Calculated properties

Experiment gives Sn2P2Se6 (P21/c) a volume of 25.23 Å³/atom (diffraction). Within r2SCANh, Sn2P2Se6 in P21/c, #14 is found to have a volume of 27.1 Å³/atom.

Experimentally, TaB2 (P6/mmm) has a volume of 8.98 Å³/atom (diffraction). AlB2-type TaB2 was studied in HSE, where its volume equals 9.1 Å³/atom.

When TiBa2O4 (P21/c) is measured, the volume is 17.61 Å³/atom (diffraction). Within BLYP, monoclinic TiBa2O4 is found to have a volume of 19.0 Å³/atom.

When KCl (Fm-3m) is measured, the volume is 30.94 Å³/atom (diffraction). rock-salt KCl in Fm-3m was studied in r2SCAN0, where its volume equals 31.1 Å³/atom.

Measurements on Pt3Y (Pm-3m) find a volume of 16.93 Å³/atom (diffraction). Within MACE-MPA-0 (a learned potential that was trained on PBE), at its own relaxed structure and not DFT's, L12 Pt3Y is found to have a volume of 17.8 Å³/atom.

Within PBE+D3, Cr2GaC in P63/mmc is found to have a volume of 10.9 Å³/atom.

OsGe2 in C2/m, #12 was studied in vdW-DF2, where its volume equals 17.9 Å³/atom.

Experiment gives UAl3 (Pm-3m) a volume of 19.23 Å³/atom (diffraction). Within r²SCAN, UAl3 in Pm-3m is found to have a volume of 19.7 Å³/atom.

Within OFR2, C15 Fe2Lu is found to have a volume of 14.6 Å³/atom.

In experiments on BiKSe2 (R-3m), the volume is 30.22 Å³/atom (298 K, diffraction). BiKSe2 in R-3m, #166 was studied in optB88-vdW, where its volume equals 30.5 Å³/atom.

Measurements on BaNaP3O9 (P212121) find a volume of 14.02 Å³/atom (diffraction). Within MS2, BaNaP3O9 in P212121, #19 is found to have a volume of 14.1 Å³/atom.

Experiment gives LaV2Al20 (Fd-3m) a volume of 16.99 Å³/atom (293 K, diffraction). LaV2Al20 in Fd-3m was studied in vdW-DF3-opt2, where its volume equals 16.7 Å³/atom.

As measured, AgI (P63mc) has a volume of 34.03 Å³/atom (diffraction). Within r²SCAN, iodargyrite (AgI) is found to have a volume of 35.6 Å³/atom.

In the lab, KV2O13I3 (Ima2) shows a volume of 15.30 Å³/atom (293 K, diffraction). KV2O13I3 in Ima2, #46 was studied in PBE0, where its volume equals 15.5 Å³/atom.

Measurements on K2O (Fm-3m) find a volume of 22.22 Å³/atom (diffraction). Within r2SCANh, antifluorite K2O is found to have a volume of 21.3 Å³/atom.

In the lab, Na2B4O7 (P-1) shows a volume of 10.13 Å³/atom (diffraction). Within HSEsol, α-Na2B4O7 is found to have a volume of 11.2 Å³/atom.